Compound, Symmetry, System, Theory, Remark, Result, experiment
cubic GeSiO4, F-43m, -, PBE, -, average volume per atom 19.6 Å³/atom, -
tetragonal Sr2NbSnO6, I4/m, -, PBEsol, -, average volume per atom 13.6 Å³/atom, -
rhombohedral ScBi2AlO6, R3, -, GW (G0W0 from PBE), -, calculated direct band gap 3.924 eV, -
InAl3O6, R3, -, optB88-vdW, doubtful: it includes the strain energy of another functional's geometry, E_form -2.88 eV/atom, -
tetragonal BaSrSbCl, P4/mmm, on the lattice of BaSrAsCl, LDA, -, calculated band gap 0.00 eV, -
monoclinic AlGa5P6, Cm, -, HSE06@PBE, -, calculated direct band gap 2.585 eV, -
BiSBr, -, "sheet, +1.5% biaxial strain in its plane", r2SCAN, -, lowest optical phonon frequency at Γ (imaginary shown as negative) -74.54 cm^-1, -
HfTi2Se5Te, -, sheet, rev-vdW-DF2, doubtful, vacuum work function 5.25 eV, -
trigonal TiCrAlC, P-3m1, -2% biaxial strain in the (0001) plane, PBE, -, average volume per atom 12.1 Å³/atom, -
rhombohedral Cr4S3Se3, R3, "+1.6% uniaxial strain along [0001], other dimensions held", PBEsol, -, "largest single-site spin moment (m_max) 2.609 μ_B; energy relative to the unstrained structure 1.152 meV per atom; uniaxial stress (+ tensile, − compressive) 1.507 GPa", -
hexagonal ReVS4, P-6m2, -, LDA, -, average volume per atom 15.7 Å³/atom, -
monoclinic SnGeSi2O8, Pm, -, PBEsol, -, lowest optical phonon frequency at Γ (imaginary shown as negative) 149.3 cm^-1, -
monoclinic MnCoNi6, C2/m, -, PBE, -, minimum first-shell coordination distance d_min of Co 2.485 Å; maximum first-shell bond length around cobalt 2.505 Å, -
hexagonal CaMnCo10, P6/mmm, -, PET-OMat-S (machine-learned potential), -, average volume per atom 13.2 Å³/atom, -
BaPbSn2O6, P4/mmm, -, PBE+U, doubtful, hole effective mass mh* harmonically averaged over directions 1.504 m_0, -
trigonal Li5In4, P-3m1, +2.4% uniaxial strain along [11-20], PET-OMAD-S (machine-learned potential), -, "energy relative to the unstrained structure 1.397 meV per atom; uniaxial stress (+ tensile, − compressive) 1.020 GPa", -
orthorhombic TaNBr, Cmmm, -, PBEsol, -, D(E) averaged from about 0.2 eV below to about 0.2 eV above EF 0.445 states/eV per atom, -
monoclinic Cr6Fe11C5, C2/m, -, PBE, -, average volume per atom 9.5 Å³/atom, -
trigonal Ba3SnNb2O9, P-3m1, +2.25% shear strain between [11-20] and [1-100], PBE, doubtful, CBM effective mass 1.13 m_0, -
cubic SrTiO3, Pm-3m, +2% biaxial strain in the (001) plane, HSE06, -, calculated direct band gap 3.534 eV, unstrained SrTiO3 (Pm-3m): smallest direct gap = 3.74 eV (photoelectrolysis quantum efficiency)
hexagonal Ni6AuHg, P-6m2, -, PBEsol, -, magnetization M 0.30 Bohr magnetons per atom, -
Mn3GaN, P4/mmm, -3% biaxial strain in the (001) plane, MACE-MPA-0 (machine-learned potential), not the ground state, average volume per atom 10.6 Å³/atom, unstrained Mn3GaN (Pm-3m): volume = 11.85 Å³/atom (diffraction)
1T-PtSe2, P-3m1, -, rev-vdW-DF2, without LO-TO splitting, top zone-centre optical mode 221 cm^-1, -
tetragonal Al2AsP, P-4m2, -, HSE06@PBE, -, calculated band gap 1.92 eV, -